With GGA-PBEsol, we obtain for LiNbF3 in No. 194 a mean atomic volume of 17.4 Å^3/atom.

With GFN1-xTB (tight binding), we obtain for Pb5CdSe6 in C2/m a mean atomic volume of 26.1 Å^3/atom.

With GGA-PBEsol, we obtain for hexagonal ZnTe in No. 186 a mean atomic volume of 27.9 Å^3/atom. In experiments on ZnTe (P63mc), the volume is 27.59 Å³/atom (diffraction).

Calculations on Pt2PdNiGe4 in No. 6 (-3% uniaxial strain along [001]) with GGA-PBE yield a mean atomic volume of 16.1 Å^3/atom.

With PET-MAD-S 1.6+D3(BJ) (machine-learned potential), we obtain for MgZnCl4 in P-4m2 a mean atomic volume of 24.6 Å^3/atom.

With GGA-PBE, we obtain for Ta2NbCrN4 in No. 156 (+1.2% biaxial strain in the (0001) plane) (remark: doubtful) a mean atomic volume of 12.6 Å^3/atom.

With GGA-PBEsol, we obtain for Fe13Ni3 in No. 123 a mean atomic volume of 11.0 Å^3/atom.

Calculations on ordered Ga0.5Al0.5N in No. 156 with RPBE yield a mean atomic volume of 11.4 Å^3/atom.

With r²SCAN, we obtain for ordered Ta0.75Nb0.25C in No. 12 (+3% biaxial strain in the (001) plane) a mean atomic volume of 11.7 Å^3/atom.

Calculations on InAgO in No. 123 with RPBE yield a mean atomic volume of 19.1 Å^3/atom.

With AM05, we obtain for IrIn in No. 221 (+2% biaxial strain in the (001) plane) a mean atomic volume of 16.6 Å^3/atom.

Calculations on Pt7PdGeSi7 in No. 6 (+1% biaxial strain in the (001) plane) with GGA-PBEsol yield a mean atomic volume of 15.2 Å^3/atom.

Calculations on ordered In0.2Al0.8Sb in No. 160 (at 1 GPa) with r²SCAN yield a mean atomic volume of 30.1 Å^3/atom.

Calculations on CuIn2SnO6 in No. 187 (-1% biaxial strain in the (0001) plane) with r²SCAN yield a mean atomic volume of 12.4 Å^3/atom.

Calculations on TiAl3O6 in No. 146 (+1.5% biaxial strain in the (0001) plane) with rev-vdW-DF2 yield a mean atomic volume of 9.4 Å^3/atom.

Calculations on 4H-SnS2 with PBE+D3(BJ) yield a mean atomic volume of 22.6 Å^3/atom.

Calculations on Ti4In2CO in No. 164 (-1% biaxial strain in the (0001) plane) with GGA-PBEsol yield a mean atomic volume of 14.2 Å^3/atom.

With GGA-PBE, we obtain for LiNaTa2O6 in R3 a mean atomic volume of 11.7 Å^3/atom.

With GGA-PBE, we obtain for NiFe in No. 221 a mean atomic volume of 11.6 Å^3/atom. In experiments on NiFe (P4/mmm), the volume is 11.49 Å³/atom (diffraction).

With GGA-PBEsol, we obtain for ordered Ga0.5Al0.5 in No. 166 a mean atomic volume of 17.0 Å^3/atom.

Calculations on In3GaAl2N6 in No. 156 (+1.2% biaxial strain in the (11-20) plane) with PET-OMat-S (machine-learned potential) yield a mean atomic volume of 13.7 Å^3/atom.

Calculations on L11 NiCu with GGA-PBEsol yield a mean atomic volume of 10.7 Å^3/atom.

With LDA, we obtain for AsTe in No. 225 (+1% biaxial strain in the (111) plane) a mean atomic volume of 25.0 Å^3/atom.

Calculations on Cr3MoO12 in No. 107 with LDA yield a mean atomic volume of 12.7 Å^3/atom.